Simulation summary

monoclinic B₅NP₄ [Cm, monoclinic] was studied in GFN1-xTB (tight binding), where its bulk modulus equals 183 GPa.
Ni8SiGe3 [P-6m2] (at 4 GPa) was studied in r²SCAN, where its volume equals 11.1 Å³ per atom.
Within RPBE, CsCl-type PtSc (remark: doubtful) is found to have a density of states within about 0.2 eV of the Fermi level of 0.570 states/eV per atom and a mean Fermi velocity of 7.776 10⁵ m/s.
Within PET-MAD-S 1.6 (machine-learned potential), TaNb4N5 [Cm] (-2% uniaxial strain along [001]) is found to have an energy relative to the unstrained cell of 7.182 meV/atom and a uniaxial stress, positive in tension of -10.86 GPa.
Within GGA-PBEsol, SnCuPF [P4/mmm] is found to have a density of states within about 0.2 eV of the Fermi level of 0.131 states/eV per atom, a shear modulus (Hill average) of 38.76 GPa, a Young's modulus (Hill average) of 100.2 GPa, an elastic constant C11 of 109.9 GPa, an elastic constant C12 of 47.22 GPa and an elastic constant C13 of 38.13 GPa.
Within GGA-PBE, MgCd2O3 [P-3m1] (+1% biaxial strain in the (0001) plane) is found to have a volume of 12.5 Å³ per atom.
Within PBE+U, rhombohedral NbBiLi₂O₆ [R3̄, rhombohedral] is found to have a hole mass (harmonic mean over directions) of 2.010 m_e.
As measured, GaS (P63/mmc) has a volume of 21.57 Å³/atom (diffraction). β-gallium monosulfide [P6₃/mmc, hexagonal] (initial symmetry P63/mmc) was studied in optB88-vdW, where its volume equals 22.3 Å³ per atom.